Calculated properties

| Crystal | Space group | Method | Enthalpy of formation [eV per atom] | experimental value |
|---|---|---|---|---|
| tetragonal PtCdIn | I4/mmm | PBE | -0.4 | - |
| hexagonal Hf3Zr3TcSb2 | P-62m | r2SCAN | -0.6 | - |
| triclinic LiW3Se9 | P1 | r²SCAN+rVV10 | -0.5 | - |
| rhombohedral SrAl2O(BO3)2 | R-3c | r2SCAN | -3.1 | - |
| β-SeO2 | Pmc21 | r²SCAN+rVV10 | -0.7 | SeO2 (P42/mbc): formation enthalpy -225 kJ/mol (298 K, Kubaschewski thermochemical tables) |
| rhombohedral LaAuAl4Si2 | R-3m | r2SCAN | -0.5 | - |
| Nd2Ti3O9 | P-3c1 | r2SCAN | -3.5 | - |
| cubic CaN8 | Im-3m | r2SCAN | -0.2 | - |
| tetragonal BaCu2Sb2 | I4/mmm | r²SCAN+rVV10 | -0.5 | - |
| trigonal cadmium(II) sulfide | P3m1 | HSE06+D3 | -0.7 | CdS (hexagonal, P63mc): formation enthalpy -161.9 kJ/mol |
| trigonal Sc3Sb2S | P-3m1 | r2SCAN | -1.4 | - |
| orthorhombic Rb3BrF2 | Immm | r2SCAN | -2.6 | - |
| rhombohedral BaCu4As2 | R-3m | r2SCAN | -0.4 | - |
| tetragonal MgPdCuBe | P4/nmm | PBEsol | -0.4 | - |
| hexagonal YCuPb | P6_3mc | PBEsol | -0.5 | - |
| cubic IrPS | P2_13 | r2SCAN | -0.9 | - |
| tetragonal Lu2Al | I4/mcm | r²SCAN+rVV10 | -0.2 | - |
| cubic beryllium arsenide | Pn-3m | r²SCAN+rVV10 | 0.0 | - |
| tetragonal Pd4Ag2P | P4/mmm | PBEsol | -0.3 | - |
| rhombohedral GaGeS3 | R-3 | r²SCAN+rVV10 | -0.5 | - |
| KLiBr2 | Cmcm | r²SCAN+rVV10 | -1.8 | - |
| rhombohedral KLaTe2 | R-3m | r2SCAN | -1.8 | - |
| cubic PaIn3 | Pm-3m | r2SCAN | -0.3 | - |
| cubic NdScNi4 | F-43m | r2SCAN | -0.3 | - |
| AgCuS | Cmcm | HSE06 | -0.2 | - |
| NaSn2P2 | R-3m | r2SCAN | -0.3 | - |
| full-Heusler YPd2Sb | - | r2SCAN | -0.9 | - |
| tetragonal cadmium indium selenide | I-42m | HSE06 | -0.7 | - |
| BrF | Pnma | r²SCAN+rVV10 | -0.5 | - |
| Lu2TaAlC2 | P63/mmc | r2SCAN | -0.6 | - |
| SnGeF4 | C2 | rev-vdW-DF2 | -2.3 | - |
| monoclinic CuZnGeSi2As5 | Cm | HSE06 | -0.1 | - |